{"formula": "cubic AsTe", "sg": "Fm-3m", "case": "biaxial ε_∥ = -1%, (001) plane", "xc": "rev-vdW-DF2", "atomic volume [Å³ per atom]": 26}
{"formula": "AlB2-type YB2", "sg": "P6/mmm", "xc": "PET-OMAD-S (machine-learned potential)", "atomic volume [Å³ per atom]": 12, "measured": "volume = 12.12 Å³/atom (diffraction)"}
{"formula": "zincblende CuCl", "sg": "F-43m", "xc": "PBEsol+D3(BJ)", "atomic volume [Å³ per atom]": 18, "measured": "volume = 19.90 Å³/atom (diffraction)"}
{"formula": "rhombohedral Mg4Zn3O7", "sg": "R-3m", "xc": "MACE-MPA-0 (machine-learned potential)", "atomic volume [Å³ per atom]": 10}